Computed values

## NiCo2Al3 (I4/mmm)
PET-OMat-S (machine-learned potential) results
remark: without LO-TO splitting
highest zone-center phonon frequency: 371 cm⁻¹

## La2FeHgO6 (R-3)
PET-OMat-S (machine-learned potential) results
remark: without LO-TO splitting
highest zone-center phonon frequency: 508 cm⁻¹

## Pb4Zn3S7 (R3m)
PET-OMat-S (machine-learned potential) results
remark: doubtful: it relaxed to a cell whose proportions differ from the given one's by over 8%; without LO-TO splitting
highest zone-center phonon frequency: 272 cm⁻¹

## Sn3ZnS4 (Pm-3m)
LDA results
remark: without LO-TO splitting
highest zone-center phonon frequency: 156 cm⁻¹

## Co4Pd3Pt2 (C2/m)
EAM (force field) results
remark: without LO-TO splitting
highest zone-center phonon frequency: 236 cm⁻¹

## silicon dioxide (P21/c), biaxially strained by -3% in the (001) plane
PBEsol results
remark: without LO-TO splitting
highest zone-center phonon frequency: 1242 cm⁻¹
experimental value: unstrained SiO2 (P42/mnm): highest zone-centre phonon 966.2 cm⁻¹ (Raman)

## Fe3Sn (Pm-3n)
PET-OMat-S (machine-learned potential) results
remark: without LO-TO splitting
highest zone-center phonon frequency: 266 cm⁻¹

## Cu2HgSnSeTe3 (Cm)
SevenNet-0 (machine-learned potential) results
remark: without LO-TO splitting
highest zone-center phonon frequency: 176 cm⁻¹

## Pb4Sn2S3Se3 (Cm)
PET-OMAD-S (machine-learned potential) results
remark: without LO-TO splitting
highest zone-center phonon frequency: 205 cm⁻¹

## Au4InSb3 (Cmmm)
MACE-MPA-0 (machine-learned potential) results
remark: without LO-TO splitting
highest zone-center phonon frequency: 114 cm⁻¹

## Pb4SSe2Te (F222)
PET-OMAD-S (machine-learned potential) results
remark: without LO-TO splitting
highest zone-center phonon frequency: 155 cm⁻¹

## In2Ga3Al3As8 (P3m1)
PET-OMat-S (machine-learned potential) results
remark: without LO-TO splitting
highest zone-center phonon frequency: 352 cm⁻¹

## RbLiRhF6 (P312)
r²SCAN results
remark: without LO-TO splitting
highest zone-center phonon frequency: 600 cm⁻¹

## Ti2SiGeO8 (I-4m2)
PBEsol results
remark: without LO-TO splitting
highest zone-center phonon frequency: 975 cm⁻¹

## rorisite (CaFCl) (P4/nmm), biaxially strained by -2.4% in the (001) plane
r²SCAN results
remark: without LO-TO splitting
highest zone-center phonon frequency: 364 cm⁻¹

## Co3Ni4 (C2/m)
PET-OMat-S (machine-learned potential) results
remark: without LO-TO splitting
highest zone-center phonon frequency: 260 cm⁻¹

## BaHfP2 (P4/nmm)
PET-OMat-S (machine-learned potential) results
remark: without LO-TO splitting
highest zone-center phonon frequency: 393 cm⁻¹

## TiFe2Al (P4/mmm)
PET-OMat-S (machine-learned potential) results
remark: without LO-TO splitting
highest zone-center phonon frequency: 345 cm⁻¹

## CO2 (Pbcn)
r2SCAN+D3(BJ) results
remark: without LO-TO splitting
highest zone-center phonon frequency: 2403 cm⁻¹
experimental value: CO2 (alpha-CO2 (cubic), Pa-3): highest zone-centre phonon 2344 cm⁻¹ (film, 65 K, infrared transmission spectroscopy)

## Ti2VW3 (P4/mmm)
PBEsol results
remark: without LO-TO splitting
highest zone-center phonon frequency: 274 cm⁻¹

## TiMo5Al2 (P-4m2)
EAM (force field) results
remark: without LO-TO splitting
highest zone-center phonon frequency: 383 cm⁻¹

## WCoSi (F-43m)
SevenNet-l3i5 (machine-learned potential) results
remark: without LO-TO splitting
highest zone-center phonon frequency: 390 cm⁻¹

## TiRu4In (F-43m)
PET-OMat-S (machine-learned potential) results
remark: without LO-TO splitting
highest zone-center phonon frequency: 322 cm⁻¹

## Zr6RuC (P-1)
MACE-MPA-0 (machine-learned potential) results
remark: without LO-TO splitting
highest zone-center phonon frequency: 507 cm⁻¹